Simulation summary

Within SCAN+rVV10, B2Al5As4Bi3 (space group R3m) (at 4 GPa) is found to have an atomic volume of 22.3 Å³ per atom.

tetragonal Li<sub>4</sub>OBr<sub>2</sub> (space group I4/mmm, No. 139) (+1% biaxial strain in the (110) plane) was studied in HSE, where its atomic volume equals 15.2 Å³ per atom.

Within GGA-PBEsol, tetragonal Ni<sub>4</sub>Pd<sub>3</sub>Co (space group I4/mmm, No. 139) is found to have an atomic volume of 12.1 Å³ per atom.

Within r²SCAN, Fe<sub>7</sub>W<sub>6</sub> mu phase (remark: doubtful) is found to have an atomic volume of 13.3 Å³ per atom.

Within r²SCAN+rVV10, tetragonal CoNbSe<sub>2</sub> (space group P-4m2, No. 115) is found to have an atomic volume of 21.2 Å³ per atom.

monoclinic C<sub>9</sub>H<sub>3</sub>Cl<sub>2</sub>NO<sub>2</sub>S (space group C2/c, No. 15) (at 1.5 GPa) was studied in PET-OMAD-S+D3(BJ) (machine-learned potential), where its atomic volume equals 11.4 Å³ per atom. In the lab, C9H3Cl2NO2S (C2/c) at ambient pressure shows a volume of 13.11 Å³/atom (120 K, diffraction).

Within MACE-MPA-0 (machine-learned potential), orthorhombic Bi2Se3 (space group Pnma) (+0.75% biaxial strain in the (001) plane) is found to have an atomic volume of 30.3 Å³ per atom. In the lab, unstrained Bi2Se3 (Pnma) shows a volume of 28.11 Å³/atom (diffraction).

Within GGA-PBEsol, tetragonal Ag<sub>2</sub>EuSi<sub>2</sub> (space group I4/mmm, No. 139) (-0.8% biaxial strain in the (110) plane) is found to have an atomic volume of 18.5 Å³ per atom. Measurements on unstrained Ag2EuSi2 (I4/mmm) find a volume of 19.48 Å³/atom (diffraction).

orthorhombic BiCoLa<sub>4</sub>Sb (space group Amm2, No. 38) (+3% uniaxial strain along [100]) was studied in r²SCAN+rVV10, where its atomic volume equals 30.3 Å³ per atom.

Within MACE-MPA-0 (machine-learned potential), trigonal Ru<sub>3</sub>Mo<sub>2</sub> (space group P3m1, No. 156) (at 12 GPa) is found to have an atomic volume of 14.1 Å³ per atom.

cubic NbSrS<sub>3</sub> (space group Pm-3m, No. 221) was studied in r²SCAN, where its atomic volume equals 22.6 Å³ per atom.

Within DFT-LDA, fcc Ir (space group Fm-3m, No. 225) is found to have an atomic volume of 13.9 Å³ per atom. In the lab, it shows a volume of 14.15 Å³/atom (diffraction).

Within GGA-PBEsol, monoclinic Ru<sub>4</sub>ZrSc<sub>3</sub> (space group C2/m, No. 12) is found to have an atomic volume of 16.1 Å³ per atom.

Within SevenNet-0 (machine-learned potential), tetragonal AgRh<sub>8</sub> (space group I4/mmm, No. 139) (remark: doubtful: it relaxed to a cell whose proportions differ from the given one's by over 8%) is found to have an atomic volume of 14.7 Å³ per atom.

Within r²SCAN, tetragonal In<sub>4</sub>Pt<sub>3</sub>IrSr<sub>2</sub> (space group P-4m2, No. 115) (at 3 GPa) is found to have an atomic volume of 22.3 Å³ per atom.

Within MACE-MPA-0 (machine-learned potential), orthorhombic AlCuTe<sub>2</sub> (space group Fdd2, No. 43) is found to have an atomic volume of 28.3 Å³ per atom.

Within r²SCAN, ilmenite TiCdO<sub>3</sub> (at 8 GPa) is found to have an atomic volume of 11.4 Å³ per atom. As measured, TiCdO3 (R-3) at ambient pressure has a volume of 11.85 Å³/atom (diffraction).

Within rev-vdW-DF2, monoclinic MoVS<sub>2</sub>Se<sub>2</sub> (space group C2/m, No. 12) is found to have an atomic volume of 18.7 Å³ per atom.

monoclinic C<sub>3</sub>H<sub>9</sub>ClSn (space group P2<sub>1</sub>/m, No. 11) (at 1 GPa) was studied in r²SCAN+D3(BJ), where its atomic volume equals 10.5 Å³ per atom.

Within GGA-PBEsol, tetragonal In<sub>5</sub>LiS<sub>4</sub>Se<sub>4</sub> (space group P-42m, No. 111) is found to have an atomic volume of 25.9 Å³ per atom.

M-Nb2O5 (space group I4/mmm) (-1% uniaxial strain along [110]) was studied in HSE, where its atomic volume equals 14.0 Å³ per atom. Measurements on unstrained Nb2O5 (I4/mmm) find a volume of 14.29 Å³/atom (diffraction).

Sn4NO (space group I41md) was studied in PET-OMat-S (machine-learned potential), where its atomic volume equals 23.5 Å³ per atom.

Within PET-OMat-S (machine-learned potential), tetragonal SiC (space group P-4m2, No. 115) is found to have an atomic volume of 10.8 Å³ per atom. Experiment gives SiC (R3m) a volume of 10.33 Å³/atom (diffraction).

orthorhombic Cd<sub>4</sub>Au<sub>3</sub> (space group Immm, No. 71) was studied in GGA-PBEsol, where its atomic volume equals 18.7 Å³ per atom.

hexagonal Ni<sub>4</sub>YB (space group P6/mmm, No. 191) (-0.5% biaxial strain in the (0001) plane) was studied in r²SCAN, where its atomic volume equals 12.1 Å³ per atom.

Within HSE12s, CsNaBr2 (space group P4/nmm) is found to have an atomic volume of 39.2 Å³ per atom.

SrNiSn2Ge (space group I4mm) was studied in r²SCAN+rVV10, where its atomic volume equals 22.3 Å³ per atom.

Within GGA-PBEsol, Cd2Zn3Ga3 (space group R32) (+2% biaxial strain in the (0001) plane) is found to have an atomic volume of 17.6 Å³ per atom.

tetragonal Zn<sub>2</sub>PbMgSe<sub>4</sub> (space group I-42m, No. 121) was studied in HSE, where its atomic volume equals 27.6 Å³ per atom.

Within rev-vdW-DF2, hexagonal In<sub>2</sub>MgS<sub>4</sub> (space group P6<sub>3</sub>mc, No. 186) (+1% uniaxial strain along [1-100]) is found to have an atomic volume of 23.9 Å³ per atom. In the lab, unstrained In2MgS4 (Fd-3m) shows a volume of 21.80 Å³/atom (diffraction).

SnSO3 (space group P21/m) was studied in GGA-PBEsol, where its atomic volume equals 14.7 Å³ per atom.

Within HSE12, BaBiO3 (space group Pm-3m) is found to have an atomic volume of 16.4 Å³ per atom. As measured, BaBiO3 (C2/m) has a volume of 16.51 Å³/atom (diffraction).